compound  symmetry  system  functional  remark  result  lab value
alumotantite (AlTaO₄)  -  neutral oxygen-site vacancy (V_O), oxygen chemical potential at its upper limit  r2SCAN  -  energy of formation 7.01 eV  -
tetragonal MgZnSi₂As₄  #82  rhodium replacing silicon (Rh_Si)  r2SCAN, against HSE06's band edges  -  donor level below the CBM 1.16 eV; acceptor ionization energy 1.07 eV; energy separation between the deepest defect level and the nearest band edge 0.75 eV  -
MgHg2Cd2Te5  I-4m2  -  r2SCANh  -  cell volume per atom 34.8 Å3/atom  -
pyrite-type FeSe₂(100) surface  -  nonmagnetic calculation  r2SCAN  -  ionization potential 5.13 eV  -
monoclinic CaCu₂Sn₂  #12  -  r2SCAN  -  bulk modulus 69 GPa  -
monoclinic Hg₂I₃Br  #8  -  HSE06  -  calculated bandgap energy 2.74 eV  -
trigonal WSeS  #164  neutral tungsten-site vacancy (V_W)  r2SCAN+rVV10  -  total magnetic moment change ΔM upon vacancy formation 0.00 μB  -
tetradymite Bi₁₄Te₁₃S₈  #148  -  the study of doping limits (r2SCAN+rVV10, against HSE06's band edges)  -  n-type doping limit below the CBM -0.23 eV  -
orthorhombic ZnMn₁₁O₁₆  #21  -  r2SCAN+U  -  surface oxygen vacancy formation energy 3.24 eV  -
monoclinic CaGeO₃  #14  -  G₀W₀@r2SCAN  -  calculated fundamental band gap from G₀W₀ 6.22 eV  -
monoclinic Ba₃Ti₃O₈  #12  -  r2SCAN, for its lowest face  -  E_surf 0.86 J/m^2; work function Φ 2.27 eV  -
hexagonal LaPd₂Ga₃  #191  -  PBEsol  -  net magnetic moment μ 0.00 μB per atom  -
cubic Ba₂CaMoO₆(110) surface  #225  slab: large  the study of adsorption in HSE06 (starting from r2SCAN's structures)  -  E_ads of CO (HSE06) -0.23 eV  -
Ba6ThO8  Fm-3m  -  r2SCAN  -  net magnetic moment μ 0.00 μB per atom  -
trigonal BaAl₂Si₂O₈  #147  -  HSE06  -  calculated direct band gap 6.89 eV; calculated E_gap with SO coupling 6.71 eV  -
hexagonal Ni₂TiSi(0001) surface  #194  -  RPBE  -  RPBE ΔE_ads(*H) -0.72 eV  -
tetragonal Pd₈Al₂₁  #88  -  r2SCAN  -  heat of formation -0.56 eV/atom  -
orthorhombic VFeAs₂(101) surface  #60  slab: large  r2SCAN  -  hydrogen adsorption energy calculated with the r²SCAN functional -0.53 eV; E_ads of OH (r2SCAN) -1.429 eV; E_ads(H) − E_ads(OH) (r²SCAN) 0.90 eV  -
monoclinic Zr₃₆Ga₁₂O₁₂N  #6  nonmagnetic calculation  r2SCAN  -  cell volume per atom 16.8 Å3/atom  -
wurtz-stannite AgCd₂GaS₄(110) surface  -  -  the study of adsorption in HSE06 (starting from r2SCAN+rVV10's structures)  -  E_ads of CO (HSE06) -0.24 eV  -
Hf2PbB  P63/mmc  -  r2SCAN  -  heat of formation -0.57 eV/atom  -
rhombohedral NaNbO₃  #161  -  r2SCAN  -  self-trapping energy for holes 0.59 eV; hole polaron level above the VBM 1.72 eV  -
RbLaW2O8  C2/m  -  HSE06  -  net magnetic moment μ 0.00 μB per atom  -
Nd3Se4  I-43d  -  r2SCAN+rVV10  -  density ρ 7.07 g/cm³; energy relative to the most stable decomposition products 29 meV per atom; Fermi-level density of states 0.70 per eV per atom  -
langasite Ba₃Fe₃TaSi₂O₁₄  -  -  r2SCAN+U  the magnetic order is undecided  net magnetic moment μ 0.22 μB per atom  -
monoclinic Zn(IO₃)₂  #4  -  HSE06  -  calculated direct band gap 4.96 eV; calculated E_gap with SO coupling 4.87 eV; density ρ 4.98 g/cm³; energy relative to the most stable decomposition products -91 meV per atom  optical gap = 3.9 eV (at room temperature, by optical absorption); Zn(IO3)2 (phase not stated): density = 5.063 g/cm³ (278 K)
monoclinic Y₂FeCrO₆  #14  -  r2SCANh  -  net magnetic moment μ 0.20 μB per atom  -
orthorhombic NbMoB(041) surface  #63  -  r2SCAN  -  workfunction 4.85 eV  -
Heusler Rh₂MnSn  #225  -  r2SCAN  -  cell volume per atom 15.3 Å3/atom  volume = 15.27 Å³/atom (diffraction)
zinc-blende AlP  F-43m  interstitial Si  the study of a defect (r2SCAN, against HSE06's band edges, with one trapped carrier's self-interaction removed)  -  formation energy of the defect with the Fermi level at mid-gap, under growth conditions that favour it 3.88 eV; interstitial formation energy at mid-gap (elemental reference) 3.88 eV  -
monoclinic TiS₃  #11  -  r2SCAN+D4  -  density ρ 3.20 g/cm³; energy relative to the most stable decomposition products -21 meV per atom  density = 3.25 g/cm³ (x-ray)
wurtzite-derived ZnSiN₂  -  -  an optimally tuned hybrid with spin-orbit coupling  -  calculated bandgap energy 5.50 eV  -